DFT results

compound & space group & theory & result & experiment \\
\hline
orthorhombic indium oxyfluoride & Pmn2$_1$ & r²SCAN+rVV10 & calculated Kane energy E$_P$ of the lowest direct interband transition 1.11 eV & - \\
rhombohedral cesium sodium arsenide Cs$_2$NaAs$_7$ & R3m & r²SCAN+rVV10 & mean atomic volume 32.8 A^3/atom & Cs2NaAs7 (P21/c): volume 32.60 Å³/atom (200 K, diffraction) \\
orthorhombic Tm-Zn compound TmZn$_3$ & Pnma & r2SCAN & formation energy per atom -0.41 eV per atom & - \\
Na2ThF6 & Immm, No. 71 & r2SCAN & mean atomic volume 14.3 A^3/atom & - \\
NbB2 & I41/amd & r2SCAN & crystal density 6.88 g/cc; E$_{coh}$ per atom 7.01 eV per atom; D(E$_F$) 0.335 per eV per atom & NbB2 (P6/mmm): cohesive energy 480.3 kcal/mol, or 6.943 eV per atom (derived from the formation enthalpy); NbB2 (hexagonal, P6/mmm): density 6.98 g/cm³ \\
tetragonal Y-Zn-In compound Y$_2$Zn$_2$In & P4/mbm & PBE & net magnetic moment μ 0.00 μB/atom & - \\
TaS2 & C2/m & r2SCAN & rms group velocity of electrons at the Fermi energy 3.81 10⁵ m/s; mean in-plane plasma energy ħω_p from r²SCAN 3.04 eV & - \\
tetragonal Sr-Pt-Al compound SrPt$_2$Al$_2$ & I4/mmm & r²SCAN, from the optical spectrum & free-carrier plasma frequency ω$_p$ 5.95 eV & - \\